Simulation summary

CoCrSi2 (P2_1) by DFT (PBEsol) -> magnetic moment 0.1 Bohr magnetons per atom
TaW, (010) slab, about 12 Å thick ({110} on the underlying cubic axes), with Ti for the outermost Ta by DFT (LDA) -> magnetic moment 0.0 Bohr magnetons per atom
(100)-oriented MnFe6 surface (C2/m), 13.3 Å film by DFT (PBE) -> magnetic moment 2.2 Bohr magnetons per atom
CuAl2-type CrSb2 (I4/mcm) by DFT (r2SCAN) -> magnetic moment 0.8 Bohr magnetons per atom; vs lab value: saturation moment per atom 0.4 μB (saturation moment)
TiNbO4 (I-4m2) by DFT (PBE) -> magnetic moment 0.1 Bohr magnetons per atom
Fe2Co5, (100) slab, about 8 Å thick ({310} on the underlying cubic axes), with Mn for the outermost Fe by DFT (PBE) -> magnetic moment 2.2 Bohr magnetons per atom
(010)-oriented FeCoB2 surface (Pmc2_1), 11.8 Å film by DFT (PBE) -> magnetic moment 0.4 Bohr magnetons per atom
(111)-oriented L12 MnPt3 surface (Pm-3m), 11.2 Å film by DFT (r2SCAN) -> magnetic moment 1.2 Bohr magnetons per atom
(100)-oriented FeYAsS surface (P4/nmm), 6.7 Å film by DFT (PBE) -> magnetic moment 0.5 Bohr magnetons per atom
(111)-oriented Cu3Au-type MnNi3 surface, 6.1 Å film by DFT (LDA) -> magnetic moment 1.2 Bohr magnetons per atom
NiO, (001) film, about 8 Å thick by WC (remark: not the ground state) -> magnetic moment 0.5 Bohr magnetons per atom
CoCuAl (P3m1), (11-20) surface, 4.0 Å film by DFT (PBE) -> magnetic moment 0.5 Bohr magnetons per atom
CdCl2-type nickel(II) iodide, freestanding sheet, 2 layers by PBE+D3(BJ) (remark: not the ground state) -> magnetic moment 0.7 Bohr magnetons per atom
KFeCl3 (Pnma) by DFT (PBEsol) -> magnetic moment 0.8 Bohr magnetons per atom
Hf4TiCrN6 (Cmmm) by rSCAN -> magnetic moment 0.3 Bohr magnetons per atom
(10-10)-oriented MnCoS2 surface (P-3m1), 11.3 Å film by DFT (PBEsol) -> magnetic moment 0.5 Bohr magnetons per atom